DFT results

When Mo2W2Nb (#69) (+2% biaxial strain parallel to (100), zero out-of-plane strain) is calculated with PBEsol, the DOS within ~0.2 eV of E_F is 0.503 states/eV per atom, the E(ε) − E(0) is 23.67 meV/atom and the direction-averaged in-plane stress σ_ip (positive for tension) is 11.83 GPa.
We ran PBEsol on NbLi4KO5 (#2) (+1.5% (001) biaxial strain) and found that its computed E_g (direct) is 4.020 eV.
When 21R-SiC (R3m) is calculated with Tersoff (force field), the volume per atom is 10.4 Å³/atom. In experiments on SiC (P3m1), the volume is 10.33 Å³/atom (diffraction).
When γ-CuTi-type AgTi is calculated with r2SCAN, the lowest zone-centre optic mode frequency (negative when imaginary) is 138.3 cm⁻¹.
When In2Al2S5O (C2) is calculated with PET-OMAD-S+D3(BJ) (machine-learned potential), the volume per atom is 17.3 Å³/atom.
When CaMg2Bi2 (P-3m1) is calculated with GW (G0W0@PBE), the computed E_g (direct) is 1.153 eV.
We ran HSE06@PBE on BiNbLi2O6 (#148) (+2.4% biaxial strain parallel to (0001), zero out-of-plane strain) and found that its computed E_g (direct) is 3.000 eV.
When Hf2Nb3N5 (P-6m2) is calculated with PET-OMat-S (machine-learned potential), the bulk modulus B is 283 GPa.
When Ti2LiSe4 (#227) is calculated with GFN1-xTB (tight binding), the DOS within ~0.4 eV of E_F is 1.020 states/eV per atom, the G_VRH is 23.42 GPa, the polycrystalline Young's modulus (Hill) is 60.95 GPa, the elastic constant C11 is 74.48 GPa, the elastic constant C12 is 39.42 GPa and the elastic constant C44 is 28.43 GPa.
When Ru3NaSi2 (#191) is calculated with PW91, the DOS within ~0.2 eV of E_F is 0.998 states/eV per atom, the degree of spin polarisation around E_F is -3.65 % and the largest on-site spin moment is 0.408 μ_B.
When AlBP2 (#156) (+2% (0001) biaxial strain) is calculated with r2SCAN, the m_h* (harmonic average over directions) is 0.417 m0, the E(ε) − E(0) is 9.226 meV/atom and the direction-averaged in-plane stress σ_ip (positive for tension) is 4.559 GPa.
We ran rigid-ion Morse (force field) on Ba2SnTiO6 (P4/mmm) (-2% biaxial strain in the (001) plane) and found that its E(ε) − E(0) is 9.130 meV/atom and its direction-averaged in-plane stress σ_ip (positive for tension) is -5.631 GPa.
We ran PBEsol on tungsten mononitride (#194) and found that its volume per atom is 10.0 Å³/atom. Experimentally, WN (P-6m2) has a volume of 10.23 Å³/atom (diffraction).
When PbSb2O6-type strontium metaantimonate (#162) (-3.6% biaxial strain parallel to (0001), zero out-of-plane strain) is calculated with PBE0@PBE, the computed E_g (direct) is 6.141 eV.
We ran MACE-MPA-0 (machine-learned potential) on CoAgAl2 (P4/mmm) (+2% uniaxial strain along [001]) and found that its lowest zone-centre optic mode frequency (negative when imaginary) is 78.74 cm⁻¹.
When a sheet of Hf3S4Se2 (-0.75% biaxial strain in its plane) is calculated with PBE, the ionization energy is 5.89 eV.